Computed values

BaMg4GeSi2 (P4/mmm) was studied in DFT-HSE06 (remark: doubtful: it includes the strain energy of another functional's geometry), where its formation energy equals -0.4 eV/atom. Ba2LaNbO6 (C2/m) was studied in PET-MAD-S 1.6 (machine-learned potential), where its volume equals 16 Å³/atom. In the lab, Ba2LaNbO6 (C2/m) shows a volume of 15.61 Å³/atom (300 K, diffraction). Within WC, Ta6ON5 (I4/mmm) is found to have a calculated band gap of 0.0 eV. Within DFT-HSE06, Pb5MgSe6 (C2/m) is found to have a volume of 28 Å³/atom. Nb2Pd3Ag (P4mm) (on the lattice of Hf2Pd3Ag) was studied in DFT-r2SCAN, where its density of states within about 0.2 eV of the Fermi level equals 0.688 states/eV per atom, its elastic constant C11 equals 152.8 GPa, its elastic constant C12 equals 175.7 GPa, its elastic constant C13 equals 104.5 GPa, its elastic constant C33 equals 216.6 GPa and its elastic constant C44 equals 56.73 GPa. C4H10Cl2N6O4Zn (P21/c) was studied in DFT-PBEsol, where its lowest optical phonon at the zone centre (negative if imaginary) equals 33.76 cm⁻¹, its mean electronic relative permittivity equals 2.795 and its long-wavelength refractive index (mean over directions) equals 1.672. Cd2SeS (Pmc21) was studied in evGW0@r2SCAN, where its calculated smallest direct gap equals 1.905 eV and its median energy of the optical transitions equals 6.329 eV. Bi2SiN2O2 (P-3m1) was studied in DFT-HSE06, where its calculated band gap equals 1.9 eV. BaAg2SiSe2Te2 (Fmm2) (+3% uniaxial strain along [001]) was studied in DFT-PBEsol, where its energy relative to the unstrained cell equals 1.597 meV/atom and its uniaxial stress, positive in tension equals 0.610 GPa. Within HSE06+D3, C16H48Ge4Tl2P2 (P-1) (remark: doubtful) is found to have a hole mass (harmonic mean over directions) of 8.571 m_e. Within DFT-PBEsol, Lu3ZnN (P4/mmm) is found to have a calculated band gap of 0.0 eV. Within r2SCAN+D3(BJ), Cu3N (Pm-3m) is found to have a volume of 13 Å³/atom. When it is measured, the volume is 13.87 Å³/atom (diffraction). Within DFT-PBEsol, CoPt2Al2 (Imm2) is found to have a volume of 14 Å³/atom. Within SevenNet-l3i5 (machine-learned potential), CoPt2Cu3 (Pmmm) is found to have a bulk modulus of 190 GPa. CoPt3Fe12 (P4/mmm) was studied in PET-OMat-S (machine-learned potential), where its elastic constant C44 equals 107.7 GPa, its Poisson's ratio (Hill average) equals 0.348, its longitudinal speed of sound in a polycrystal equals 4.737 km/s, its transverse speed of sound in a polycrystal equals 2.285 km/s and its elastic Debye temperature equals 327.6 K. VPt4Ge3 (I4/mmm) was studied in DFT (LDA), where its magnetic moment equals 0.1 μB/atom. ZnMn2TiO6 (R3) (-0.75% biaxial strain in the (0001) plane) was studied in DFT-PBEsol, where its volume equals 10 Å³/atom. FeCo10Ni (Pmm2) was studied in HSEsol, where its calculated band gap equals 0.0 eV. Y2TeS (P63/mmc) was studied in DFT-r2SCAN, where its elastic constant C33 equals 137.9 GPa, its elastic constant C44 equals 67.54 GPa, its Poisson's ratio (Hill average) equals 0.259, its longitudinal speed of sound in a polycrystal equals 5.013 km/s, its transverse speed of sound in a polycrystal equals 2.859 km/s and its elastic Debye temperature equals 323.9 K. C5H5Br2N (Pca21) (P = 1.5 GPa) was studied in rVV10, where its volume equals 12 Å³/atom. In experiments on C5H5Br2N (Pca21) at ambient pressure, the volume is 13.59 Å³/atom (293 K, diffraction). Within DFT-PBEsol, wurtzite ZnO ((10-10) in-plane biaxial strain of +2.4%, no out-of-plane cell relaxation) is found to have an electron effective mass of 0.12 m_e. Measurements on unstrained ZnO (hexagonal, P63mc) find an electron mass of 0.27 m_e (300 K). Within SevenNet-0 (machine-learned potential), Y3PdNiCuAl3 (P-6) (remark: without LO-TO splitting) is found to have a highest zone-center phonon of 286 cm-1. Cu2InGaTe4 (I-42m) was studied in PET-OMat-S (machine-learned potential), where its formation energy equals -0.3 eV/atom. TiNiAl6 (C2/m) (C2/m order with 50% unlike pairs) was studied in DFT-HSE06, where its calculated band gap equals 0.0 eV.